{"formula": "CoPd", "sg": "P-3m1, #164", "case": "superlattice with 3/3 periodicity", "xc": "MEAM (force field)", "cell volume per atom [Å3/atom]": 13.0}
{"formula": "TaNbN2", "sg": "Pmm2", "xc": "MACE-MPA-0 (machine-learned potential)", "cell volume per atom [Å3/atom]": 10.9}
{"formula": "ZrSnS3Te", "sg": "P1", "case": "3 + 3 superlattice", "xc": "r²SCAN", "cell volume per atom [Å3/atom]": 33.2}
{"formula": "CdHg2Se3", "sg": "C2", "xc": "MACE-MPA-0 (machine-learned potential)", "remark": "doubtful: it relaxed to a cell whose proportions differ from the given one's by over 8%", "cell volume per atom [Å3/atom]": 29.4}
{"formula": "face-centered cubic elemental silver", "xc": "LDA", "cell volume per atom [Å3/atom]": 16.0, "measured": "volume = 17.06 Å³/atom (diffraction)"}
{"formula": "ordered In0.5Ga0.5Sb", "sg": "P3m1, #156", "case": "superlattice with 3/3 periodicity", "xc": "PBEsol", "cell volume per atom [Å3/atom]": 31.6}
{"formula": "Ta2CN", "sg": "P-6m2, #187", "case": "superlattice with 2/2 periodicity", "xc": "PBE", "cell volume per atom [Å3/atom]": 11.3}
{"formula": "Fe2CoRhN", "sg": "P4/mmm, #123", "case": "superlattice with 2/2 periodicity", "xc": "PBE", "cell volume per atom [Å3/atom]": 11.3}
{"formula": "ordered Ta0.5Nb0.5W2", "sg": "Cmmm, #65", "case": "superlattice with 1/1 periodicity", "xc": "r²SCAN", "cell volume per atom [Å3/atom]": 16.5}
{"formula": "cubic caesium cadmium bromide", "xc": "r²SCAN", "cell volume per atom [Å3/atom]": 34.1, "measured": "volume = 30.28 Å³/atom (diffraction)"}
{"formula": "CdMgAsI", "sg": "R3m, #160", "xc": "PBEsol", "cell volume per atom [Å3/atom]": 32.2}
{"formula": "TiMoSe4", "sg": "P-6m2, #187", "xc": "rev-vdW-DF2", "cell volume per atom [Å3/atom]": 21.1}
{"formula": "CdMg3Se2S2", "sg": "Pm, #6", "case": "superlattice with 2/2 periodicity", "xc": "r²SCAN", "cell volume per atom [Å3/atom]": 25.0}
{"formula": "LaLu2AlO6", "sg": "R3", "xc": "r²SCAN", "cell volume per atom [Å3/atom]": 13.1}
{"formula": "Cd2Zn2TeSe2S", "sg": "R3m, #160", "case": "superlattice with 2/2 periodicity", "xc": "PBEsol", "cell volume per atom [Å3/atom]": 25.9}
{"formula": "CsMgBr3 (cesium magnesium tribromide)", "sg": "P6_3/mmc, #194", "xc": "PET-MAD-S 1.6+D3(BJ) (machine-learned potential)", "cell volume per atom [Å3/atom]": 31.9}
{"formula": "SnCdSeS", "sg": "R-3m, #166", "case": "superlattice with 2/2 periodicity", "xc": "PBEsol", "cell volume per atom [Å3/atom]": 23.1}
{"formula": "AgCu2Sn", "sg": "P3m1, #156", "xc": "PET-OMAD-S (machine-learned potential)", "cell volume per atom [Å3/atom]": 16.3}
{"formula": "Sr2N", "sg": "R-3m", "xc": "PBEsol", "cell volume per atom [Å3/atom]": 28.7}
{"formula": "TiWV2O8", "sg": "P2", "case": "1 + 1 superlattice", "xc": "PET-OMat-S (machine-learned potential)", "cell volume per atom [Å3/atom]": 11.0}
{"formula": "Co2AgCuSn4", "sg": "P2/m, #10", "xc": "PET-OMat-S (machine-learned potential)", "cell volume per atom [Å3/atom]": 19.2}
{"formula": "ZrWN2", "sg": "P-6m2, #187", "xc": "PW91", "cell volume per atom [Å3/atom]": 12.9}
{"formula": "Ba2ZrTiO6", "sg": "P4/mmm, #123", "case": "superlattice with 1/1 periodicity", "xc": "PBEsol", "cell volume per atom [Å3/atom]": 13.6}
{"formula": "CsRbAu2Te2", "sg": "Pmm2, #25", "case": "superlattice with 1/1 periodicity", "xc": "PET-OMat-S (machine-learned potential)", "remark": "doubtful: it relaxed to a cell whose proportions differ from the given one's by over 8%", "cell volume per atom [Å3/atom]": 41.5}
{"formula": "In2Ga2P2SbAs", "sg": "Pmm2, #25", "case": "superlattice with 1/1 periodicity", "xc": "MACE-MPA-0 (machine-learned potential)", "cell volume per atom [Å3/atom]": 26.5}
{"formula": "Cu2InGaO4", "sg": "P-6m2, #187", "case": "superlattice with 2/2 periodicity", "xc": "LDA", "cell volume per atom [Å3/atom]": 12.1}
{"formula": "Co2PdPtNi2", "sg": "P3m1, #156", "case": "superlattice with 1/1 periodicity", "xc": "EAM (force field)", "cell volume per atom [Å3/atom]": 12.4}
{"formula": "Mg3Zn3SSe5", "sg": "Cm, #8", "case": "superlattice with 1/1 periodicity", "xc": "r²SCAN", "cell volume per atom [Å3/atom]": 23.8}
{"formula": "ordered HgTe0.5Se0.5", "sg": "P3m1, #156", "case": "superlattice with 4/4 periodicity", "xc": "PET-OMAD-S+D3(BJ) (machine-learned potential)", "cell volume per atom [Å3/atom]": 30.5}
{"formula": "CoNiTe4", "sg": "P-3m1, #164", "case": "superlattice with 2/2 periodicity", "xc": "MACE-MPA-0 (machine-learned potential)", "cell volume per atom [Å3/atom]": 23.4}
{"formula": "CsRbBr2", "sg": "P4/mmm", "case": "4 + 4 superlattice", "xc": "PET-MAD-S 1.6+D3(BJ) (machine-learned potential)", "cell volume per atom [Å3/atom]": 36.8}
{"formula": "NbMoSe2S2", "sg": "Cm, #8", "case": "superlattice with 1/1 periodicity", "xc": "optB88-vdW", "cell volume per atom [Å3/atom]": 20.4}